DFT results

revTPSS gives Pt2Pd3RuSi3 [Pm] (-1.5% uniaxial strain along [100]) a density of states within about 0.2 eV of the Fermi level of 0.404 states/eV per atom. vdW-DF2 predicts that tetragonal AlCu<sub>2</sub>GaS<sub>4</sub> [I-4, #82] (+2.25% biaxial strain in the (001) plane, other dimensions held) has an electron effective mass of 0.15 electron masses. GGA-PBEsol gives KF [Fm-3m] (-2% uniaxial strain along [001]) a theoretical band gap of 6.16 eV. Experiment gives unstrained KF (NaCl structure, Fm-3m) a band gap of 11.0 eV (approximate value). SevenNet-l3i5 (machine-learned potential) predicts that hexagonal NiPd [P-6m2, #187] (+0.75% biaxial strain in the (10-10) plane) has an energy relative to the unstrained cell of 1.156 meV/atom and a mean in-plane stress, positive in tension of 1.830 GPa. GGA-PBEsol predicts that trigonal Al<sub>2</sub>AsSb [P3m1, #156] (remark: doubtful) has a lattice constant c of 20.67 Å. GGA-PBEsol gives wurtzite indium monophosphide [P6<sub>3</sub>mc, #186] a volume of 25.3 Å³ per atom. As measured, InP (F-43m) has a volume of 25.41 Å³/atom (diffraction). SevenNet-0+D3(BJ) (machine-learned potential) predicts that W2SSeTe2 [P3m1] has a volume of 21.5 Å³ per atom. GGA-PBE predicts that tetragonal lutetium orthotantalate [P-4m2, #115] has a lowest optical phonon at the zone centre (negative if imaginary) of -159.1 cm⁻¹ and a mean electronic relative permittivity of 5.720. Experimentally, LuTaO4 (M'-type fergusonite, P2/a, P2/c) has an electronic permittivity of 4.18 (ceramic, 300 K, infrared reflectivity fit). PET-OMAD-S (machine-learned potential) predicts that trigonal Al<sub>6</sub>C<sub>10</sub>Hf<sub>3</sub>Zr<sub>3</sub> [P3m1, #156] (+1.5% biaxial strain in the (11-20) plane) has a volume of 12.1 Å³ per atom. SevenNet-l3i5 (machine-learned potential) predicts that Cd2SSe [R3m] (+0.5% biaxial strain in the (0001) plane) has a volume of 28.2 Å³ per atom. GGA-PBEsol gives PbCaSn2O6 [P4/mmm] an electron effective mass of 0.25 electron masses. GGA-PBE gives Ag3Cu3Sn2 [Pm] (+2% biaxial strain in the (100) plane) a longest distance from Sn to its first shell of neighbours of 3.039 Å and a strain normal to the (100) plane of -2.831 %.